Calculated properties

| Compound | Symmetry | Case | Functional | Remark | Intraband plasma frequency ω_p (E ∥ c) [eV] | experiment |
|---|---|---|---|---|---|---|
| WC-type NbN | P-6m2 | at 1.5 GPa | DFT (PBEsol) | doubtful | 1.419 | NbN (Fm-3m): plasma energy 9.15 eV (film, Drude-Lorentz fit to a published dielectric function) |